According to r²SCAN, SrNbF6 (#225) (-2.4% uniaxial strain parallel to [110]) has a volume of 21.1 Å³ per atom.
According to GGA-PBEsol, Pb3Nb2TiO9 (#164) has a density of states within about 0.4 eV of the Fermi level of 0.313 states/eV per atom.
According to optB86b-vdW, Co3Pt (#139) has a magnetic moment of 1.36 μB per atom.
According to optPBE-vdW, Sr3Cu2O5 (#65) has a density of states within about 0.2 eV of the Fermi level of 0.225 states/eV per atom.
According to r²SCAN, Zr2CuAl (#123) has a volume of 18.0 Å³ per atom.
At the DFT-LDA level, ordered SiS0.5Se1.5 (#12) (C2/m site ordering, fraction of unlike pairs = 50%) (remark: doubtful: it includes the strain energy of another functional's geometry) shows an energy relative to the Cm order of 0.346 meV/atom.
According to GGA-PBEsol, Y2Pt2O5 (P42/m) has a volume of 12.4 Å³ per atom.
According to GGA-PBEsol, GaBr2I (P63/mmc) has a calculated band gap of 0.78 eV.
According to GGA-PBEsol, FrLi3S2 (#164) has an elastic constant C13 of 6.60 GPa, an elastic constant C33 of 8.03 GPa, an elastic constant C44 of 6.18 GPa, a Poisson's ratio (Hill average) of 0.290, a longitudinal speed of sound in a polycrystal of 2.291 km/s and a transverse speed of sound in a polycrystal of 1.246 km/s.
According to GGA-PBEsol, Y6FeBi2 (#189) (in the Y6FeSb2 lattice) has a density of states within about 0.2 eV of the Fermi level of 1.028 states/eV per atom, a spin polarisation near the Fermi level of 8.51 %, a largest spin moment on one atom of 1.018 μB, a magnetocrystalline anisotropy (positive for an easy axis) of -0.002 meV/atom, a magnetocrystalline anisotropy per volume (positive for an easy axis) of -0.011 MJ/m³ and an orbital moment of the most magnetic element of 0.043 μB.
At the AM05+SOC level, B2 NiAl (Pm-3m) shows a volume of 11.7 Å³ per atom. As measured, it has a volume of 11.96 Å³/atom (diffraction).
According to GFN1-xTB (tight binding), Ag7Ge (#225) has a shear modulus (Hill average) of 18.25 GPa, a Young's modulus (Hill average) of 51.82 GPa, an elastic constant C11 of 122.5 GPa, an elastic constant C12 of 100.4 GPa, an elastic constant C44 of 25.55 GPa and a Poisson's ratio (Hill average) of 0.420.
According to r2SCAN+D3(BJ), VPt2Te6 (#164) has a density of 8.817 g/cm³, a mean distance to the nearest neighbour of 2.706 Å, a lattice constant a of 3.989 Å, a lattice constant c of 16.49 Å and a mean distance from the Te site to its 3 nearest neighbours of 2.708 Å.
According to GGA-PBEsol, KVHFBr2 (#47) (in the KVHFCl2 lattice) has a magnetic moment of 0.33 μB per atom.
According to HSE, PuSi (Pnma) has a density of states within about 0.4 eV of the Fermi level of 0.323 states/eV per atom, a spin polarisation near the Fermi level of 13.21 % and a largest spin moment on one atom of 5.061 μB.
According to r²SCAN, Sn3GeSi8 (#8) (-0.75% uniaxial strain parallel to [001]) has a calculated band gap of 0.00 eV.
At the HSE06+BSE level, scheelite strontium tungstate (#88) shows a binding energy of the lowest direct exciton of 1.859 eV, an energy of the lowest bright exciton of 4.588 eV and a refractive index at 589 nm with excitons of 1.938. Measurements on it find a refractive index of 1.8807 (scheelite, single crystal, at 632.8 nm, along c, minimum deviation prism).
At the GGA-PBEsol level, GdMnSi (#129) (+1% (100) biaxial strain, out-of-plane dimension fixed) shows a magnetic moment of 3.08 μB per atom. Experimentally, unstrained GdMnSi (PbFCl type, P4/nmm) has a saturation moment per atom of 1.7 μB (77 K, magnetisation).
According to r²SCAN, CsSnPBr6 (P312) (remark: doubtful) has a hole mass (harmonic mean over directions) of 5.022 m_e.
According to r²SCAN, Zn4Sn3SiP8 (C2) has a volume of 21.6 Å³ per atom.
At the GGA-PBEsol level, Zr2HgAl (P4/mmm) shows a density of states within about 0.2 eV of the Fermi level of 0.720 states/eV per atom and a mean Fermi velocity of 3.982 10⁵ m/s.
According to rVV10, Y2CoIn8 (P4/mmm) (on the lattice of Sc2CoIn8) has a density of states within about 0.4 eV of the Fermi level of 0.403 states/eV per atom.
According to rVV10, C8H26Al2N4 (#2) (pressure: 6 GPa) has a volume of 6.5 Å³ per atom.
At the PET-MAD-S 1.6 (machine-learned potential) level, RbIF (#139) shows a volume of 30.3 Å³ per atom.